First-principles data

SnZnAsSb (space group Cc), In_Sn, sublattice concentration 1/8 / HSE06 hybrid DFT / substitution energy: 0.24 eV
Au2Pt7 (space group P-31m) / r2SCAN meta-GGA / lattice constant a: 4.863 Å / lattice constant c: 6.933 Å / density: 20.58 g/cm³ / mean distance to the nearest neighbour: 2.792 Å / shortest distance between two atoms: 2.784 Å
Tl3Rb2KI6 (space group C2/m) / M08-SO / calculated band gap: 5.36 eV
Zn3ZrY2 (10-10) surface (space group P-3m1), 12.6 Å thick film / DFT (PBEsol) / density of states within about 0.2 eV of the Fermi level: 1.011 states/eV per atom
ordered Hf1.5Zr6.5WP9 (space group C2), dopants on nearby sites / DFT (PBEsol) / density of states within about 0.4 eV of the Fermi level: 0.502 states/eV per atom
NiHf2Si2 (space group C2/m) / r2SCAN meta-GGA / volume: 15.5 Å³/atom
In4Ag5 (space group P-1) / DFT-LDA / density of states within about 0.2 eV of the Fermi level: 0.324 states/eV per atom
ReKBr6 (space group R-3) / r2SCAN+rVV10 / density of states within about 0.4 eV of the Fermi level: 0.462 states/eV per atom / spin polarisation near the Fermi level: 86.39 % / largest spin moment on one atom: 1.793 μB
In8N3As5 (space group Pmm2), P_As (site 1 of 3), sublattice concentration 1/10 / DFT-LDA (remark: doubtful: it includes the strain energy of another functional's geometry) / substitution energy: 0.02 eV
ordered MgGeP0.5As1.5 (space group C2) / DFT (PBEsol) / mean electron effective mass: 0.09 m_e
In6NP3As2 (space group Cm), neutral N-on-P antisite (site 2 of 3), 36-atom cell / HSE06 hybrid DFT / calculated gap between filled and empty levels: 0.017 eV
Zn11NiHf (space group P-1), neutral C_i, 26-atom host supercell / r2SCAN meta-GGA / density of states within about 0.4 eV of the Fermi level: 0.264 states/eV per atom
USiSe (space group I4/mmm) / PET-OMat-S (machine-learned potential) / volume: 20.8 Å³/atom
tetradymite-type Bi2Te2Se / r2SCAN+D3(BJ) / lattice constant a: 4.303 Å / lattice constant c: 30.99 Å; vs experiment: a = 4.281, c = 29.922 Å (powder X-ray diffraction)
Zr4C3P (space group R-3m), (11-20) surface, 8.4 Å film / DFT (PBEsol) / surface energy: 2.85 J/m2
ordered VMo0.5W0.5O5 (space group P-4) / DFT (PBEsol) / volume: 13.7 Å³/atom
Sn3NiSr (space group I4mm) / PET-OMat-S (machine-learned potential) / volume: 25.1 Å³/atom; vs experiment: volume = 24.44 Å³/atom (diffraction)
In2BiLaO6 (space group Pmn2_1) / r2SCAN0 / calculated band gap: 5.09 eV
Ga7BAs4Sb4 (space group Amm2), S_As (site 1 of 3), sublattice concentration 1/8 / DFT (PBEsol) / substitution energy: 0.10 eV
TaGeTe4 (space group Cmc2_1), nanosheet, 1 layer thick / r2SCAN+D3(BJ) / cleavage energy: 0.39 J/m2
NbTa2Hf2C5 (110) surface (space group I4/mmm), 9.0 Å thick film / DFT (PBEsol) / work function: 3.54 eV
Al5Co2 (space group P6_3/mmc), As_Co (12-fold site), sublattice concentration 1/8 / HSE06 hybrid DFT / density of states within about 0.4 eV of the Fermi level: 0.205 states/eV per atom
La6Co2Pd, (11-20) film, about 14 Å thick ({10-10} on the underlying hexagonal axes), with Y for the outermost La / r2SCAN meta-GGA / density of states within about 0.2 eV of the Fermi level: 1.019 states/eV per atom
Hf2VTe6 (space group C2/m) / HSE06+D3(BJ) / density of states within about 0.4 eV of the Fermi level: 0.223 states/eV per atom / spin polarisation near the Fermi level: 13.83 % / largest spin moment on one atom: 2.045 μB